Computed values

Calculations on a substitutional Zn impurity at the Al site (ZnAl) in ZrRuAl (P31m) (1 in 9) with r2SCAN yield an a-axis lattice constant of 7.291 Å, a c lattice constant of 3.314 Å, a doped-site bond distance d_avg, averaged over the 4 nearest neighbours of 2.667 Å and a relative variation of the volume per atom of -0.236 %.
With HLE17, we obtain for a substitutional Lu impurity at the Te site (LuTe) in beta-TeO3 (25% Lu) a total spin magnetic moment of the cell of 3 μB and a largest local spin magnetic moment μ_spin of 0.446 μB.
Calculations on a substitutional As impurity at the O site (AsO) in NiO (R-3m) (1 in 14) with HSE06 yield a calculated largest gap near E_F of 2.131 eV and a calculated HOMO-LUMO gap of 0.000 eV. In the lab, undoped NiO (R-3m) shows a band gap of 3.5 eV (4 K, optical reflectivity).
Calculations on LaLu5N6 (C2/m) with r2SCAN yield a heat of formation of -1.92 eV/atom.
With PBEsol, we obtain for the (0001) surface of Sc4Ir2Si (R-3m) (14.6 Å film) a work function Φ of 2.67 eV.
Calculations on CsNa4LiBi2 (P3m1) with PBEsol yield a heat of formation of -0.36 eV/atom.
Calculations on a substitutional Cd impurity at the Cu site (CdCu) in 3R delafossite YCuO2 (1 in 7) with r2SCAN yield a total spin magnetic moment of the cell of 1 μB and a largest local spin magnetic moment μ_spin of 0.124 μB.
With PBEsol+D3(BJ), we obtain for a 2D sheet of gamma-InSe (R3m) (1 layer) an electron affinity of 4.43 eV. Measurements on InSe (layered, R3m) find an electron affinity of 4.45 eV (few layers).
Calculations on a substitutional Cd impurity at the Zn site (CdZn) in FeZn2Al6 (P31m) (1 in 12) with LDA yield an electronic DOS in a window of about ±0.4 eV centered on the Fermi energy of 0.428 states/eV per atom.
Calculations on a substitutional F impurity at the C site (FC) (next to 2 Hf and 4 Ta) in HfTa4C5 (I4/m) (1 in 15) with PBEsol yield an electronic DOS in a window of about ±0.4 eV centered on the Fermi energy of 0.326 states/eV per atom.
Calculations on the (1 1 0) surface plane of LaCuIn2 (Cmcm) (8.3 Å film) with PBEsol yield a work function Φ of 4.17 eV.
With r2SCAN+SOC, we obtain for the (1 0 0) surface plane of Ni6SnTe2 (I4mm) (3.7 Å film) (remark: doubtful: it includes the strain energy of another functional's geometry) an E_surf of 1.21 J m-2.
With PBEsol, we obtain for Ba6MoW3O18 (R3) a heat of formation of -2.72 eV/atom.
Calculations on the (1 1 1) surface plane of Co3Ni (Pm-3m) (6.0 Å film) with LDA yield a magnetic moment of 1.42 μ_B/atom.
With HSE03, we obtain for CaSn2 (R-3m) an electronic DOS in a window of about ±0.4 eV centered on the Fermi energy of 0.171 states/eV per atom.
With r2SCAN+rVV10, we obtain for a substitutional Tl impurity at the In site (TlIn) (site 1 of 2) in ThIn2PbTe4 (P2/m) (1 in 8) a calculated largest gap near E_F of 0.512 eV and a calculated HOMO-LUMO gap of 0.512 eV.